Computed values

orthorhombic Ca<sub>2</sub>Si by r²SCAN => formation energy -0.55 eV/atom; vs lab value: formation enthalpy = -168 kJ/mol (powder, 298 K, Knudsen effusion mass spectrometry and microbalance)
SrPbW<sub>2</sub>O<sub>8</sub> (I-4) by r²SCAN => formation energy -2.49 eV/atom
Li<sub>2</sub>O<sub>2</sub> (P-62m) by r²SCAN => formation energy -1.51 eV/atom; vs lab value: Li2O2 (P63/mmc): formation enthalpy = -151.7 kcal/mol (298 K)
ScHf<sub>3</sub>N<sub>4</sub> (P-3m1) by r²SCAN => formation energy -1.99 eV/atom
LiFeO<sub>2</sub> (C2/m) by HSE06 => formation energy -1.89 eV/atom; vs lab value: LiFeO2 (cubic, Fm-3m): formation enthalpy = -1.993 eV/atom (298 K)
SiTeS (P-1) by r²SCAN+D4 => formation energy -0.39 eV/atom
MnScCrO<sub>8</sub> (Pmmn) by r²SCAN+rVV10 => formation energy -1.98 eV/atom
trigonal TmCu3I3Cl3 (P-31m, No. 162) by r²SCAN => formation energy -1.17 eV/atom
MnSn (P6<sub>3</sub>/mmc) by r²SCAN => formation energy 0.01 eV/atom
Ba<sub>4</sub>PdSe<sub>5</sub> (I4/m) by HSE06 => formation energy -1.69 eV/atom
Rb<sub>2</sub>HI (R-3m) by r²SCAN+rVV10 => formation energy -0.95 eV/atom
Li<sub>2</sub>GaBS<sub>4</sub> (I-4) by HSE06 => formation energy -1.01 eV/atom
Sc<sub>4</sub>ZrN<sub>5</sub> (I4/m) by r²SCAN => formation energy -2.17 eV/atom
Li3AgZn2Ge2O8 (P222) by r²SCAN => formation energy -1.78 eV/atom
AgCuS (Cmcm) by r²SCAN => formation energy -0.18 eV/atom
Pt<sub>19</sub>Ag<sub>6</sub>Au<sub>5</sub>B<sub>4</sub> (Pm) by r²SCAN => formation energy -0.12 eV/atom
NiV<sub>3</sub>O<sub>6</sub> (R-3) by r²SCAN => formation energy -2.36 eV/atom
Ti<sub>4</sub>ON (I4<sub>1</sub>md) by r²SCAN+rVV10 => formation energy -1.75 eV/atom
Ca<sub>3</sub>WO<sub>6</sub> (R3) by r²SCAN+U => formation energy -3.03 eV/atom; vs lab value: Ca3WO6 (P21/c): formation enthalpy = -2930.5 kJ/mol, or -3.0372 eV/atom (298 K)
Ba<sub>2</sub>BiO (I4/mcm) by r²SCAN+rVV10 => formation energy -2.02 eV/atom
Y<sub>3</sub>Ga<sub>2</sub> (P4/mbm) by r²SCAN => formation energy -0.62 eV/atom
Y<sub>2</sub>ZnAl<sub>3</sub> (Fmmm) by r²SCAN => formation energy -0.54 eV/atom
K<sub>4</sub>NaIn<sub>2</sub>SbTe<sub>4</sub>S<sub>4</sub> (P-42m) by r²SCAN+rVV10 => formation energy -0.92 eV/atom
Sc<sub>2</sub>SbAs (P4/nmm) by r²SCAN => formation energy -1.32 eV/atom
NaFeO2 (Pmmn) by r²SCAN+U+rVV10 => formation energy -1.76 eV/atom; vs lab value: NaFeO2 (phase not stated): formation enthalpy = -706.1 kJ/mol (298.15 K)
Ga2GeS (P-4m2) by r²SCAN => formation energy -0.35 eV/atom
beta-MnSe by r²SCAN+rVV10 => formation energy -0.91 eV/atom; vs lab value: MnSe (α, Fm-3m): formation enthalpy = -174.2 kJ/mol (298.15 K, weighted average of high-temperature measurements, vapour pressure and emf)
Ba<sub>5</sub>Pt<sub>2</sub>Ga<sub>2</sub>O<sub>5</sub> (I4/mmm) by r²SCAN => formation energy -2.15 eV/atom
Mg<sub>5</sub>Cd<sub>3</sub>Hf<sub>4</sub>O<sub>16</sub> (Pm) by r²SCAN+rVV10 => formation energy -2.89 eV/atom
W<sub>4</sub>(AsN<sub>2</sub>)(N<sub>3</sub>)<sub>23</sub> (P1) by HSE06+D3 => formation energy 0.68 eV/atom
Cu<sub>9</sub>Pb<sub>2</sub>Sn<sub>8</sub> (P-3m1) by r²SCAN => formation energy 0.04 eV/atom
Rh<sub>3</sub>PtGe<sub>4</sub> (Pm) by revTPSS => formation energy -0.60 eV/atom